Within MACE-MPA-0 (machine-learned potential), MgVO3 [Cmcm] is found to have a bulk modulus of 102 GPa.
IrCo2 [C2/c] (-1.5% biaxial strain in the (001) plane) was studied in DFT-PBE (remark: doubtful), where its magnetic moment per atom equals 1.07 Bohr magnetons per atom.
WC-type molybdenum monophosphide was studied in PET-OMAD-S (machine-learned potential), where its bulk modulus equals 218 GPa. Experiment gives MoP (P-6m2) a bulk modulus of 213 GPa (WC-type hexagonal, powder, 300 K, high-pressure synchrotron XRD).
Within DFT-PBE, rhombohedral SnGaN2 [No. 166] (at 7.5 GPa) is found to have an average volume per atom of 11.7 A^3/atom.